{"compound": "beta-H2CdO2", "system": "(0001) in-plane biaxial strain of -1.6%", "method": "r²SCAN0", "calculated energy gap [eV]": 4.43, "expt.": "H2CdO2 (P-3m1): band gap = 4.45 eV (nanostructure, 40 nm, optical absorption)"}
{"compound": "Föppl-structure LiO", "system": "P = 3 GPa", "method": "HSEsol", "calculated energy gap [eV]": 4.41, "expt.": "LiO (P63/mmc) at ambient pressure: optical gap = 3.0 eV (powder, 295 K, UV/Vis diffuse reflectance)"}
{"compound": "rock-salt TiC", "space_group": "Fm-3m", "system": "+0.8% biaxial strain in the (001) plane", "method": "optB88-vdW", "calculated energy gap [eV]": 0.00}
{"compound": "Ge1 Mg1 N2", "space_group": "R3m", "system": "(0001) in-plane biaxial strain of -2.4%", "method": "GGA-PBEsol", "calculated energy gap [eV]": 0.47, "expt.": "Ge1 Mg1 N2 (Pna21): band gap = 4.28 eV (film, optical transmittance)"}
{"compound": "In", "space_group": "I4/mmm", "system": "+2% uniaxial strain along [100]", "method": "AM05", "calculated energy gap [eV]": 0.00, "expt.": "unstrained In (I4/mmm): band gap = 0 eV (a metal, no gap)"}
{"compound": "B1 In1 P1 Sb1", "space_group": "R3m", "system": "(0001) in-plane biaxial strain of +3%", "method": "GGA-PBEsol", "calculated energy gap [eV]": 0.32}
{"compound": "C1 Na1 O1 P1", "space_group": "R3m", "method": "GGA-PBEsol", "calculated energy gap [eV]": 2.51}
{"compound": "B1 P1 S4", "space_group": "I-4", "method": "GGA-PBEsol", "calculated energy gap [eV]": 2.22, "expt.": "B1 P1 S4 (alloy, Ibam): band gap = 3.3 eV (UV-vis-NIR spectroscopy)"}
{"compound": "In1 P1", "method": "GW (G0W0 from LDA)", "calculated energy gap [eV]": 1.26, "expt.": "band gap = 1.35 eV (sphalerite, at Γ)"}
{"compound": "AlBP2", "space_group": "P-4m2", "method": "DFT-LDA", "calculated energy gap [eV]": 0.48}
{"compound": "K2 S1", "space_group": "Fm-3m", "system": "uniaxially strained by +3% along [111]", "method": "GGA-PBE", "calculated energy gap [eV]": 2.26}
{"compound": "2H-CuInO2", "space_group": "P6_3/mmc", "method": "GW (G0W0 from PBE)", "calculated energy gap [eV]": 1.51}